First-principles data

When Zn2P2Se6 [R-3] is calculated with r²SCAN, the electronic permittivity by r2SCAN is 7.72.
Measurements on TeO2 (alpha, tetragonal paratellurite, P41212) find an electronic permittivity of 5.38 (single crystal, along c, 300 K, FT-IR reflectance). When tellurite (TeO2) is calculated with r²SCAN, the electronic permittivity by r2SCAN is 4.55.